Simulation summary

[DFT (r2SCAN)] KSnAs [P6_3mc, hexagonal], (10-10) in-plane biaxial strain of +1%: unit-cell edge length c = 12.94 Å, density = 4.009 g/cm3, average distance from each atom to its closest neighbor = 2.924 Å, shortest Sn–neighbor distance in the first coordination shell = 2.725 Å, longest Sn bond length in the first coordination shell = 2.739 Å, relative change in the (10-10) interplanar spacing = -0.544 % [experiment: unstrained KSnAs (P63mc): a = 4.103, c = 12.845 Å (diffraction)]
[PET-OMat-S (machine-learned potential)] Eu2BiSb2 [Immm, orthorhombic]: V/N = 32 Å3/atom
[MACE-MPA-0 (machine-learned potential)] Mo2RhNi [Pmmn], +2.25% biaxial strain in the (001) plane: strain-induced change in total energy = 19.90 meV/atom, avg. in-plane stress (+ = tension) = 9.598 GPa
[DFT (PBEsol)] ZrSi2GeO8 [Cm, monoclinic]: V/N = 10 Å3/atom
[PET-OMat-S (machine-learned potential)] HgCdSSe [P3m1, trigonal]: V/N = 28 Å3/atom
[hybrid DFT (HSE06)] Pb4Se3Te [P4mm, tetragonal]: calculated direct band gap = 0.561 eV
[DFT (r2SCAN)] AlHfTaO6 [P42nm]: electron band mass = 1.09 m₀
[DFT (r2SCAN)] BeHg2ZnTe4 [R3m, rhombohedral]: hole effective mass mh* harmonically averaged over directions = 0.140 m₀
[hybrid DFT (HSE06)] Ni2CoSn [F-43m, cubic]: highest spin moment of any atom = 1.948 μ_B
[MS-PBEl] MgHgGe2P4 [I-4, tetragonal]: electron band mass = 0.12 m₀
[HSE06+D3(BJ)] C3H6N6O5 [P2_1/c, monoclinic], at 6 GPa: calculated Eg = 3.0 eV
[DFT (r2SCAN)] Cu3In2 [Fddd, orthorhombic]: density of states N(E) averaged over approximately EF ± 0.2 eV = 0.309 states/eV per atom
[PET-OMat-S (machine-learned potential)] SrMgZnSi2 [P4_2/mmc, tetragonal]: elastic tensor component C44 = 37.87 GPa, Poisson's ratio from the Hill-averaged bulk and shear moduli = 0.221, polycrystalline longitudinal elastic wave velocity vl = 5.199 km/s, vt (polycrystal) = 3.111 km/s, ΘD (elastic) = 371.3 K
[DFT (PBEsol)] NiCu4Ag2In2 [C2/m, monoclinic]: density of states N(E) averaged over approximately EF ± 0.2 eV = 0.364 states/eV per atom
[DFT (PBEsol)] calcium pyroniobate (Ca2Nb2O7) [C2/m, monoclinic], (001) in-plane biaxial strain of -2%: calculated Eg = 4.0 eV [experiment: unstrained Ca2Nb2O7 (phase not stated): band gap = 4.3 eV (powder)]
[hybrid DFT (HSE06)] HfNi2Ru4Zn [Amm2, orthorhombic], (001) in-plane biaxial strain of -2.25%: calculated Eg = 0.0 eV